Compound  Symmetry  System  experimental value  Method  Remark  Result
WMoN2  P-3m1, #164  -  -  MACE-MPA-0 (machine-learned potential)  -  bulk modulus 451 GPa
CsLiCrO4  F-43m, #216  -  -  DFT (PBEsol)  -  lowest optical phonon at the zone centre (negative if imaginary) -58.72 cm⁻¹
NaAg2Br2I  P3m1, #156  biaxially strained by +1% in the (11-20) plane  -  SevenNet-0 (machine-learned potential)  -  energy relative to the unstrained cell -4.936 meV/atom; mean in-plane stress, positive in tension -0.410 GPa
SnSiO4  Fmmm, #69  -  -  r2SCAN meta-GGA  -  density 2.557 g/cm³; mean distance to the nearest neighbour 1.707 Å; lattice constant a 5.535 Å; lattice constant b 13.24 Å; lattice constant c 14.95 Å; mean distance from the Sn site to its 4 nearest neighbours 1.902 Å
In6GeS  P-6m2, #187  under 1 GPa pressure  -  DFT (PBE)  -  lattice constant a 4.861 Å; lattice constant c 12.03 Å; density 5.353 g/cm³; mean distance to the nearest neighbour 2.735 Å; shortest distance from Ge to its first shell of neighbours 2.760 Å; longest distance from Ge to its first shell of neighbours 2.806 Å
ScIn3B2N6  Cm, #8  -  -  DFT (PBEsol)  -  mean electron mass 0.19 m_e
Al4Ga3As7  R3m, #160  -  -  MACE-MPA-0 (machine-learned potential)  -  bulk modulus 76 GPa
GeSb2Te4  I-4m2  at 0.5 GPa  -  PET-OMat-S (machine-learned potential)  -  volume 32.1 Å³/atom
RuSi2  P6/mmm, #191  -  -  SCAN  doubtful: it includes the strain energy of another functional's geometry  energy relative to the fluorite structure 575.7 meV/atom
Li2HgSiTe4  I-42m, #121  -  -  DFT (PBEsol)  -  bulk modulus 30 GPa
ZrTi3Si4  Pm, #6  under uniaxial strain of -3.6% in the [100] direction  -  DFT (PBEsol)  -  lattice constant a 4.874 Å; lattice constant b 3.681 Å; lattice constant c 6.678 Å; density 4.812 g/cm³; mean distance to the nearest neighbour 2.472 Å; shortest distance from Ti to its first shell of neighbours 2.513 Å
MgPbSSe  R3m, #160  -  -  SevenNet-0 (machine-learned potential)  -  elastic constant C44 29.13 GPa; Poisson's ratio (Hill average) 0.311; longitudinal speed of sound in a polycrystal 3.948 km/s; transverse speed of sound in a polycrystal 2.066 km/s; elastic Debye temperature 239.1 K
CsCl-type PdMg  Pm-3m  -  -  MACE-MPA-0 (machine-learned potential)  -  energy of formation -0.74 eV/atom
InGa3Al2N6  Cm  +1% biaxial strain in the (001) plane  -  PET-MAD-S 1.6 (machine-learned potential)  -  volume 11.8 Å³/atom
ZrTiSi2  Pmn21, #31  under uniaxial strain of +1.5% in the [100] direction  -  DFT (PBE)  -  longest distance from Ti to its first shell of neighbours 2.771 Å; mean transverse strain -0.426 %
fct CoPt  -  -  ordered moment = 1.7 μB (for Co, on a powder)  rSCAN  -  density of states within about 0.2 eV of the Fermi level 0.780 states/eV per atom; mean Fermi velocity 4.505 10⁵ m/s; spin polarisation near the Fermi level -61.64 %; largest spin moment on one atom 2.170 μB
Sn3Si2Ge5  R3m, #160  under uniaxial strain of +1.6% in the [0001] direction  -  r2SCAN meta-GGA  -  density of states within about 0.2 eV of the Fermi level 0.047 states/eV per atom; energy relative to the unstrained cell 2.580 meV/atom; uniaxial stress, positive in tension 1.975 GPa
D022-TiGa3  I4/mmm  -  -  r2SCAN meta-GGA  -  density of states within about 0.2 eV of the Fermi level 0.330 states/eV per atom; mean Fermi velocity 6.048 10⁵ m/s
TaMo  Pm-3m, #221  biaxially strained by +1.5% in the (111) plane  -  SevenNet-l3i5 (machine-learned potential)  -  energy relative to the unstrained cell 5.781 meV/atom; mean in-plane stress, positive in tension 3.613 GPa
La2ZnSnO6  R-3  -  -  DFT (PBEsol)  -  energy of formation -2.60 eV/atom
Ga2In2PSb3  R3m, #160  -  -  MACE-MPA-0 (machine-learned potential)  -  volume 30.7 Å³/atom
γ-InSe  R3m, #160  under uniaxial strain of +1% in the [0001] direction  -  PBE+D3(BJ)  -  mean transverse strain -0.147 %
ZrTi3N4  Pm-3m, #221  under uniaxial strain of +2% in the [001] direction  -  r2SCAN meta-GGA  -  density of states within about 0.2 eV of the Fermi level 0.414 states/eV per atom
Sn3Si3C4Ge2  P3m1, #156  under uniaxial strain of -0.5% in the [1-100] direction  -  rev-vdW-DF2  -  volume 16.8 Å³/atom